Calculated properties

| Formula | Space group | Case | Functional | Remark | Result | measured |
|---|---|---|---|---|---|---|
| Au2CdSiS4 | I-42m | - | DFT (PBEsol) | doubtful: the gap is so narrow that the bands may be crossed or inverted | computed band gap 0.08 eV | - |
| NaSr2Ca2B3N6 | Fmmm | - | HSE06 hybrid DFT | - | volume 14.3 Å³ per atom | - |
| SrMnO3 | R-3c | magnetic ordering: ferromagnetic | HSE06 hybrid DFT | - | volume 10.9 Å³ per atom | SrMnO3 (P63/mmc): volume = 11.64 Å³/atom (diffraction) |
| Hf3Ti2O10 | R-3m | - | TM | doubtful: it includes the strain energy of another functional's geometry | formation energy -3.30 eV per atom | - |
| TiTa2Mo5 | I4/mmm | uniaxial [110] strain of +0.8% | r2SCAN meta-GGA | - | volume 16.2 Å³ per atom | - |
| ordered Al2Si1.5Ge0.5O7 | R-3m | - | rigid-ion Morse (force field) | - | elastic constant C44 163.8 GPa; Poisson's ratio (Hill average) 0.353; longitudinal speed of sound in a polycrystal 9.184 km/s; transverse speed of sound in a polycrystal 4.376 km/s; elastic Debye temperature 706.9 K | - |
| In5SiS4 | I4/m | same cell size and shape as Sc5SiS4 | DFT (PBEsol) | - | density of states within about 0.2 eV of the Fermi level 0.232 states/eV per atom | - |
| MoCr2Ge | Ama2 | - | DFT-LDA | doubtful: it includes the strain energy of another functional's geometry | formation energy -0.13 eV per atom | - |
| B5AlP5As | P3m1 | +3% uniaxial strain along [11-20] | r2SCAN meta-GGA | - | lattice constant a 3.323 Å; lattice constant c 16.77 Å; density 3.166 g/cm³; mean distance to the nearest neighbour 2.013 Å; shortest distance from Al to its first shell of neighbours 2.220 Å; longest distance from Al to its first shell of neighbours 2.374 Å | - |
| RbCuMnTe2 | I-4m2 | ε = +2.4% along [001], all other strain components zero | DFT-LDA | - | magnetic moment 1.00 μB per atom | - |
| FeZn13 | C2/m | (001) plane strained biaxially by +2.4%, remaining dimensions unchanged | r2SCAN meta-GGA | doubtful | energy relative to the unstrained cell 11.16 meV/atom | - |
| AgCuCdSiS4 | I-4 | - | AM05 | - | computed band gap 0.93 eV | - |
| LuAl2GaN4 | Cmmm | - | HSE06 hybrid DFT | - | electron effective mass 0.33 electron masses | - |
| C18H4Cl4As4S4 | P-1 | +3% uniaxial strain along [001] | r2SCAN+D3(BJ) | doubtful | hole mass (harmonic mean over directions) 2.437 m_e | - |
| D03 Fe3Si | - | - | r2SCAN meta-GGA | - | bulk modulus 175 GPa | - |
| SrAg2SeTe | P3m1 | - | r2SCAN meta-GGA | - | formation energy -0.94 eV per atom | - |
| Zr6CuSn | Pm-3 | - | PET-OMAD-S (machine-learned potential) | without LO-TO splitting | highest zone-center phonon 211 cm⁻¹ | - |
| KHgTe | C2/m | - | MACE-MPA-0 (machine-learned potential) | - | bulk modulus 16 GPa | - |
| V4O9 | Pnma | uniaxial [010] strain of +0.5% | DFT-LDA | - | magnetic moment 0.13 μB per atom | - |
| Mn4Se3S | P-43m | - | DFT-LDA | not the ground state | magnetic moment 2.35 μB per atom | - |
| VCu8 | I4/mmm | - | PBEsol+DMFT | not the ground state | largest lasting moment of a d shell in the paramagnet 2.768 μB; largest instantaneous moment of a d shell 3.107 μB | - |
| Y4Sb3Te | Pmm2 | - | WC | - | density of states within about 0.2 eV of the Fermi level 0.368 states/eV per atom | - |
| ilmenite-type ZnSiO3 | R-3 | +3.6% uniaxial strain along [0001], other dimensions held | SOGGA | doubtful | hole mass (harmonic mean over directions) 1.754 m_e | - |
| FeZnPb2O6 | R3 | uniaxial [0001] strain of -1.5% | r2SCAN meta-GGA | - | volume 12.5 Å³ per atom | - |
| NbPt6Zn | P4/mmm | - | DFT (PBEsol) | - | volume 14.9 Å³ per atom | - |
| C8H7NS2 | P2_1 | - | HSE06+D3 | - | mean distance from the S site to its first shell of neighbours 1.629 Å | - |
| SrMgSi | Pnma | -2% uniaxial strain along [100] | PET-MAD-S 1.6 (machine-learned potential) | - | energy relative to the unstrained cell 2.956 meV/atom; uniaxial stress, positive in tension -1.852 GPa | - |
| Cs2CaCd2Te4 | C2/m | - | DFT (PBEsol) | - | computed smallest direct gap 1.538 eV | - |
| CoCr2SnO6 | R3 | - | SevenNet-0 (machine-learned potential) | - | lowest optical phonon at the zone centre (negative if imaginary) 124.4 cm⁻¹ | - |
| MnFe2Pt2Pd | P4/mmm | same cell size and shape as MnFe2Pt2Ni | AM05 | - | density of states within about 0.2 eV of the Fermi level 0.892 states/eV per atom; spin polarisation near the Fermi level -13.54 %; largest spin moment on one atom 3.337 μB | - |
| Ni2PtAl3 | P3m1 | - | HSE03 | - | computed band gap 0.00 eV | - |
| VRh2 | I4/mmm | same cell size and shape as CrRh2 | HSE06 hybrid DFT | - | computed band gap 0.00 eV | - |